1. (110) chalcopyrite SnMgSb₂ surface: r²SCAN+rVV10 ionization energy 5.06 eV
2. Ti2Al [I4/mcm], (112) surface: r2SCAN meta-GGA surface energy 1.78 J/m2
3. InGaS₃ (indium gallium sulfide) [P6₁, No. 169]: r²SCAN+rVV10 energy of formation -0.80 eV/atom
4. ScAl₂Ge (scandium aluminum germanide) [I4/mmm, No. 139]: r²SCAN, quasi-harmonic to first order mean linear thermal expansion at 300 K by r2SCAN 14.5 10⁻⁶/K, mean linear thermal expansion from 300 to 1000 K by r2SCAN 15.4 10⁻⁶/K, mean Grüneisen parameter at 300 K by r2SCAN 1.77, thermal pressure coefficient at 300 K by r2SCAN 3.88 MPa/K
5. KNd₂CuS₄ (potassium neodymium copper sulfide) [Cmcm, No. 63], (130) slab: r2SCAN meta-GGA surface energy 0.47 J/m2
6. K₃TlTe₂O₆ [P3̄, No. 147]: HSE06 hybrid DFT volume 21.2 Å³/atom
7. Rh₃SnBi₂ intermetallic [Cmcm, No. 63], (100) slab: the study of adsorption in HSE06+D4 (starting from r²SCAN's structures) adsorption energy of H by HSE06+D4 -0.82 eV, adsorption energy of CO by HSE06+D4 -2.15 eV, adsorption energy of H less that of CO by HSE06+D4 1.33 eV
8. CaSiTeO₆ [P312, No. 149]: r²SCAN+U ΔSCF, scaled to measurement estimated energy of Ce³⁺'s lowest 4f-5d absorption 3.67 eV
9. strontium metaborate (SrB₂O₄) [Pbcn, No. 60]: HSE06 hybrid DFT energy of formation -2.81 eV/atom
10. HfMnSi₂ (hafnium manganese silicide) [Pbam, No. 55], (010) slab: r2SCAN meta-GGA surface energy 2.11 J/m2
11. Mn₃WO₆ (manganese tungsten oxide) [R3, No. 146]: r²SCAN+U volume 11.5 Å³/atom; vs measured: Mn3WO6 (R-3): volume = 11.96 Å³/atom (diffraction)
12. PtCd₁₅Hg₈Se₁₆S₈ [P1, No. 1]: r²SCAN+rVV10 density 6.38 g/cm³, energy above competing phases 76 meV/atom, cohesive energy 2.58 eV/atom, states at Fermi level 0.00 per eV per atom
13. Nb2NiGe2 [C2/m]: r2SCAN meta-GGA net moment 0.00 μB/atom
14. Sn₇Ge₁₆MoO₄₈ [P1, No. 1]: r2SCAN meta-GGA density 4.96 g/cm³, energy above competing phases 87 meV/atom, cohesive energy 4.91 eV/atom
15. PrIr₂Zn₄ intermetallic [P4₂/mnm, No. 136], (110) slab: r2SCAN meta-GGA surface energy 1.22 J/m2
16. ZnBe4Te5 [I-4], (120) surface: r²SCAN+rVV10 surface energy 0.55 J/m2